Formula, Symmetry, System, Method, Result, expt.
B20 CoSi, P213, at p = 8 GPa, r²SCAN, m.p. 2214 K, "CoSi (B20, P213) at ambient pressure: melting point 1460 °C"
rock-salt SrO, Fm-3m, -, r²SCAN, m.p. 2705 K, melting point 2913 K
InBr, Cmcm, -, r²SCAN, m.p. 430.6 K, melting point 563 K
chalcopyrite CdGeAs2, I-42d, -, GGA-PBEsol, m.p. 692.1 K, melting point 943 K (tetragonal)
LiF, Fm-3m, at 20 GPa, r²SCAN, m.p. 2326 K, "LiF (cubic, Fm-3m) at ambient pressure: melting point 845 °C, or 1118 K"
B2 RhAl, Pm-3m, -, r²SCAN, m.p. 2656 K; Poisson's ratio νH in the Hill approximation 0.288; longitudinal acoustic velocity (polycrystalline average) 6.621 km/s; shear sound speed (polycrystalline) 3.609 km/s; ΘD (elastic) 507.2 K, melting point 2333 K (phase-diagram study by thermal analysis)
diamond cubic Sn, -, -, r²SCAN, m.p. 771.6 K, Sn (I41/amd): melting point 505 K (approximate)
rock-salt NaF, Fm-3m, at 8 GPa, r²SCAN, m.p. 1874 K, "NaF (rock-salt, Fm-3m) at ambient pressure: melting point 993 °C, or 1266 K"
NaCl-type KBr, -, -, r²SCAN, m.p. 924.9 K; Poisson's ratio νH in the Hill approximation 0.272; longitudinal acoustic velocity (polycrystalline average) 3.176 km/s; shear sound speed (polycrystalline) 1.778 km/s; ΘD (elastic) 178.3 K, "melting point 742 °C (rock-salt), Poisson's ratio 0.3 (rocksalt), longitudinal speed of sound 3.075 km/s (isotropic speed), transverse speed of sound 1.685 km/s (NaCl structure, polycrystal, derived from elastic constants and density, VRH average), Debye temperature 174 K (cubic)"
matlockite-type BaFCl, P4/nmm, -, r²SCAN, m.p. 1196 K, melting point 1281 K (PbFCl type)
cubic perovskite CsCaBr3, Pm-3m, -, r²SCAN, m.p. 941.0 K, melting point 1096 K (differential thermal analysis)
NaCl-type SrSe, -, at p = 2 GPa, r²SCAN, m.p. 2868 K, SrSe (Fm-3m) at ambient pressure: melting point 1873 K (phase diagram)
rock-salt RbCl, -, -, r²SCAN, m.p. 921.8 K, "melting point 715 °C, or 988 K"
antifluorite Mg2Pb, -, at p = 1.5 GPa, r²SCAN, m.p. 854.9 K, Mg2Pb (Fm-3m) at ambient pressure: melting point 823 K (by thermal analysis)
rock-salt NaCl, -, -, r²SCAN, m.p. 1041 K, melting point 1074 K (CRC Handbook value)
CdSiP2 chalcopyrite, -, -, r²SCAN, m.p. 1378 K, melting point 1390 K
zinc-blende HgSe, F-43m, -, r²SCAN, m.p. 922.4 K, melting point 798 °C (zincblende)
stannite Cu2HgSnSe4, I-42m, -, GGA-PBEsol, m.p. 696.8 K, melting point 712 °C (congruent)